First-principles data

PET-OMat-S (machine-learned potential) gives NiRuSi2 (P2_1, No. 4) a formation energy of -0.59 eV/atom.
AM05 predicts that ordered KTa0.5Nb0.5O3 (P4/mmm, No. 123) has a formation energy of -2.56 eV/atom.
GGA-PBEsol predicts that NiW (P4/mmm, No. 123) has a formation energy of 0.05 eV/atom.
GGA-PBEsol gives ordered Cd0.5Zn0.5Se (Cm, No. 8) a formation energy of -0.58 eV/atom.
WC predicts that Na3ScF2Br4 (I4/mmm) (remark: doubtful: it includes the strain energy of another functional's geometry) has a formation energy of -2.15 eV/atom.
GGA-PBE gives Sb2Se3 (P2_1/m, No. 11) a formation energy of -0.24 eV/atom. As measured, Sb2Se3 (Pnma) has a formation enthalpy of -128 kJ/mol (at 298.15 K, by direct synthesis calorimetry).
GGA-PBE gives GaIn2N3 (Cmc2_1, No. 36) (remark: doubtful: it includes the strain energy of another functional's geometry) a formation energy of -0.18 eV/atom.
GGA-PBE predicts that Fe5K2Sn3 (I4/mmm, No. 139) has a formation energy of 0.14 eV/atom.
revTPSS predicts that Ba2O6SnTa (P4/mmm, No. 123) (remark: doubtful: it includes the strain energy of another functional's geometry) has a formation energy of -2.60 eV/atom.
PBE+U gives Sr3Co2O5F2 (I4/mmm) a formation energy of -2.62 eV/atom.
GGA-PBEsol predicts that ordered Cd0.375Hg0.625S (P3m1, No. 156) has a formation energy of -0.34 eV/atom.
GGA-PBEsol predicts that CHf2O5Zr4 (P3m1, No. 156) has a formation energy of -2.25 eV/atom.